DFT results

orpiment (arsenic trisulfide), +1% biaxial strain in the (010) plane | r²SCAN+D3(BJ) | longest distance from S to its first shell of neighbours: 2.299 Å | strain normal to the (010) plane: -0.448 %
B2 CoFe (space group No. 221), +4.5% biaxial strain in the (110) plane | WC | calculated band gap: 0.0 eV; vs experiment: unstrained CoFe (phase not stated): band gap = 0 eV (metallic, no gap)
La3Cu3Sb4 (space group I-43d), at 2 GPa | DFT-LDA | calculated band gap: 0.3 eV
TaCoGa₂ (space group No. 63) | PET-OMat-S (machine-learned potential) | lowest optical phonon at the zone centre (negative if imaginary): 33.24 cm⁻¹
Ni₅PtAl₂ (space group No. 139) | HSE06 hybrid DFT | volume: 12 Å³/atom
CaAgTe₂ (space group No. 123), on the lattice of CaAgSe2 | r2SCAN meta-GGA | mean distance to the nearest neighbour: 2.866 Å | mean distance from the Te site to its 6 nearest neighbours: 2.868 Å
CaMg2Au2 (space group I4/mmm) | DFT (PBEsol) | formation energy: -0.6 eV/atom
ScGa₂Sb₃As₆ (space group No. 156) | DFT-LDA (remark: doubtful: it includes the strain energy of another functional's geometry) | formation energy: 0.0 eV/atom
TaSn3Te8 (space group P-3m1) | r²SCAN+rVV10 | density of states within about 0.4 eV of the Fermi level: 0.458 states/eV per atom
TaMoN (space group P4/nmm), -2% uniaxial strain along [001] | r2SCAN meta-GGA | lattice constant a: 3.096 Å | lattice constant c: 7.673 Å | density: 13.14 g/cm³ | mean distance to the nearest neighbour: 2.175 Å | shortest distance from N to its first shell of neighbours: 2.156 Å | longest distance from N to its first shell of neighbours: 2.223 Å; vs experiment: unstrained TaMoN (P4/nmm): a = 3.081, c = 7.8 Å (diffraction)
BaPb₅O₆ (space group No. 12) | HSE06 hybrid DFT | calculated smallest direct gap: 1.774 eV | hole mass (harmonic mean over directions): 0.716 m_e
TaRh3Co3Al (space group Amm2) | TM (remark: doubtful: it includes the strain energy of another functional's geometry) | formation energy: -0.3 eV/atom
Ru₂Ga₂Ge (space group No. 164) | MACE-MPA-0 (machine-learned potential) | elastic constant C44: 39.78 GPa | Poisson's ratio (Hill average): 0.351 | longitudinal speed of sound in a polycrystal: 4.767 km/s | transverse speed of sound in a polycrystal: 2.283 km/s | elastic Debye temperature: 302.7 K
LaGe4C4 (space group P-6m2) | HSE06 hybrid DFT | calculated band gap: 0.0 eV
Ba₂AgPd₃Al₄ (space group No. 115) | r2SCAN meta-GGA | density: 6.114 g/cm³ | mean distance to the nearest neighbour: 2.775 Å | lattice constant a: 4.529 Å | lattice constant c: 10.72 Å | mean distance from the Ba site to its 18 nearest neighbours: 3.554 Å
MoPdPt (space group No. 65) | DFT (PBEsol) | formation energy: -0.2 eV/atom
FeC6Ge2N6 (space group P-3), on the lattice of FeC6Sn2N6 | HSE06 hybrid DFT | calculated smallest direct gap: 5.302 eV
NaAgMnH₆ (space group No. 216) | rSCAN (remark: doubtful) | hole mass (harmonic mean over directions): 0.689 m_e
LiAgIn₂Se₄ (space group No. 39) | r2SCAN meta-GGA | density: 5.008 g/cm³ | mean distance to the nearest neighbour: 2.550 Å | lattice constant a: 8.585 Å | lattice constant b: 8.541 Å | lattice constant c: 11.94 Å
SrSiV₂O₈ (space group No. 164) | r2SCAN meta-GGA | volume: 13 Å³/atom
Ta₄Pd (space group No. 87) | EAM (force field) | volume: 18 Å³/atom
La₂Pt₂Pd₂P₃ (space group No. 119) | PET-MAD-S 1.6 (machine-learned potential) | bulk modulus: 123 GPa
NdPt₂SiGe (space group No. 107), +1.2% shear strain between [001] and [100] | DFT (PBEsol) (remark: doubtful: the average over energy may be far from the value at the Fermi level itself, and can even change the other way) | density of states within about 0.2 eV of the Fermi level: 1.569 states/eV per atom
Pt₄AgPdSi₂ (space group No. 8) | DFT (PBEsol) | mean distance from the Si site to its 12 nearest neighbours: 2.784 Å
Mg₄Zn₄S₇Se (space group No. 156), +3% biaxial strain in the (10-10) plane | MACE-MPA-0 (machine-learned potential) | energy relative to the unstrained cell: 12.23 meV/atom | mean in-plane stress, positive in tension: 2.880 GPa
Pb₇Se₆Te (space group No. 12) | r²SCANh | calculated smallest direct gap: 1.047 eV
BaLa2Pt (space group R-3m) | PET-OMat-S (machine-learned potential) | lowest optical phonon at the zone centre (negative if imaginary): 24.65 cm⁻¹
B1 yttrium nitride, +1.6% biaxial strain in the (110) plane, other dimensions held | HSE06 hybrid DFT | mean distance to the nearest neighbour: 2.458 Å | shortest distance from Y to its first shell of neighbours: 2.458 Å | longest distance from Y to its first shell of neighbours: 2.478 Å
Nb₅Ni₂ (space group No. 139), on the lattice of Nb5Pd2 | HSEsol | density of states within about 0.2 eV of the Fermi level: 0.854 states/eV per atom
Zr₄HfSiN₂ (space group No. 187) | vdW-DF3-opt2 | formation energy: -1.1 eV/atom
C6H9N3S2 (space group P21), +3% biaxial strain in the (001) plane, other dimensions held | rVV10 | calculated band gap: 1.8 eV
Mg2Ge3 (space group C2/m) | DFT (PBEsol) | volume: 19 Å³/atom